Calculated properties

Compound & Space group & System & Method & Remark & Result & observed \\
\hline
Co2Ni3Si10 & C2/m & under biaxial strain of +2% in the (001) plane & LDA & - & DOS within ~0.4 eV of E_F 0.207 states/eV per atom & - \\
Cs2IBr & Fm-3m & - & LDA & - & V/N 39.1 Å³ per atom & - \\
K2RbSbCl6 & Fm-3m & - & LAK & - & heat of formation -1.70 eV/atom & - \\
B2 ScRu & Pm-3m & - & CHGNet 0.3.0 (machine-learned potential) & - & V/N 16.6 Å³ per atom & volume 16.43 Å³/atom (diffraction) \\
PbC11 & P-6m2 & - & GFN1-xTB (tight binding) & - & DOS within ~0.4 eV of E_F 0.100 states/eV per atom & - \\
InGaPAs & P3m1 & - & LDA & without LO-TO splitting & maximum zone-center phonon frequency (no LO-TO splitting) 328 cm^-1 & - \\
alpha-cristobalite-like CO2 & - & under biaxial strain of -2.4% in the (001) plane & HSE06@PBE & - & theoretical E_gap 9.08 eV & - \\
CuAuGa2Se4 & I-4 & - & B3LYP & - & theoretical minimum direct band gap 1.134 eV & - \\
In3P2As & I-4m2 & - & r2SCAN+D4 & - & incompressibility 66 GPa & - \\
MgFe2O4 & Fd-3m & - & PBEsol & not the ground state & mass density 4.500 g/cm^3; average nearest-neighbor distance ⟨d_NN⟩ 1.982 Å; cell length a 8.389 Å; mean distance between the iron site and the 6 closest atoms 2.013 Å & density 4.52 g/cm³ (spinel, X-ray density), a = 8.37 Å (spinel) \\
Ge2SSe & P4/mmm & - & PET-OMAD-S (machine-learned potential) & - & lowest Γ-point phonon frequency excluding acoustic modes (imaginary reported as negative) -117.5 cm^-1 & - \\
Ba2SbF & P4/mmm & - & SevenNet-0 (machine-learned potential) & - & lowest Γ-point phonon frequency excluding acoustic modes (imaginary reported as negative) 31.67 cm^-1 & - \\
Fe2O3 & R-3c & - & PBE & - & V/N 8.8 Å³ per atom & volume 10.09 Å³/atom (diffraction) \\
Ba2SrTi3O9 & Cmmm & -0.8% uniaxial strain along [100] & PBEsol & doubtful & directional harmonic mean hole mass ⟨1/m_h*⟩⁻¹ 1.112 m₀ & - \\
MgSnO2 & P4mm & - & r2SCAN+D3(BJ) & - & cell length a 3.815 Å; length of lattice vector c 4.735 Å; mass density 4.218 g/cm^3; average nearest-neighbor distance ⟨d_NN⟩ 2.035 Å & - \\
Ge3Si3N8 & C2 & - & PBEsol & - & V/N 10.4 Å³ per atom & - \\
zinc blende SiC & - & +3% uniaxial strain parallel to [110] & r²SCAN & - & E_strained − E_unstrained 12.71 meV per atom; uniaxial stress (tension positive) 13.44 GPa & - \\
wurtzite InSb & P6_3mc & uniaxially strained by +3.6% along [11-20], zero transverse strain & PET-OMat-S (machine-learned potential) & - & lowest Γ-point phonon frequency excluding acoustic modes (imaginary reported as negative) 31.88 cm^-1 & - \\
Pd4Ni2Si3 & Amm2 & - & LDA & - & DOS within ~0.2 eV of E_F 0.227 states/eV per atom & - \\
Ca2GeO4 & P2_1/c & - & PBE+D3(BJ) & doubtful & directional harmonic mean hole mass ⟨1/m_h*⟩⁻¹ 5.848 m₀ & - \\
HfTiSiGe & Pmm2 & under 6 GPa & PBE & - & d_max from Hf to its first coordination shell 3.024 Å; relative volume change -5.073 % & - \\
TiNbVN3 & C2 & - & PBE & - & magnetic moment per atom 0.10 μB/atom & - \\
Au2AgBi & P-6m2 & - & PET-OMat-S (machine-learned potential) & - & heat of formation 0.05 eV/atom & - \\
MoSe2 & - & sheet & GFN1-xTB (tight binding) & - & effective mass of electrons 0.59 m₀ & - \\
NaLiAl2Se4 & C2221 & - & PBEsol & - & effective mass of electrons 0.25 m₀ & - \\
InGaZnO4 & R3m & uniaxially strained by +1% along [11-20], zero transverse strain & PBE & - & average nearest-neighbor distance ⟨d_NN⟩ 2.016 Å; shortest center-to-vertex distance in the In coordination polyhedron 2.219 Å; d_max from In to its first coordination shell 2.232 Å & - \\
NaLi3H4 & Pmmm & +1.5% biaxial strain in the (100) plane, other dimensions held & mBJ & - & theoretical E_gap 5.55 eV & - \\
YSc2N3 & P-3m1 & uniaxially strained by +1.6% along [1-100], zero transverse strain & PBE & - & lowest Γ-point phonon frequency excluding acoustic modes (imaginary reported as negative) 136.4 cm^-1 & - \\
KLaTi2O6 & Amm2 & [001]–[100] shear strain: +3.6% & PBE+U & - & directional harmonic mean hole mass ⟨1/m_h*⟩⁻¹ 1.287 m₀ & - \\
Pb4SeSTe2 & P4/mmm & - & PET-OMAD-S (machine-learned potential) & - & incompressibility 46 GPa & - \\
Mo2S3Se & P3m1 & [11-20]–[0001] shear strain: +3.6% & LDA & - & directional harmonic mean hole mass ⟨1/m_h*⟩⁻¹ 0.783 m₀; E_strained − E_unstrained 1.428 meV per atom; shear stress σ_s 0.695 GPa & - \\
rock-salt MgS & Fm-3m & +1% biaxial strain in the (001) plane & LDA & without LO-TO splitting & maximum zone-center phonon frequency (no LO-TO splitting) 269 cm^-1 & unstrained MgS (Fm-3m): highest zone-centre phonon 240 cm⁻¹ (infrared spectroscopy) \\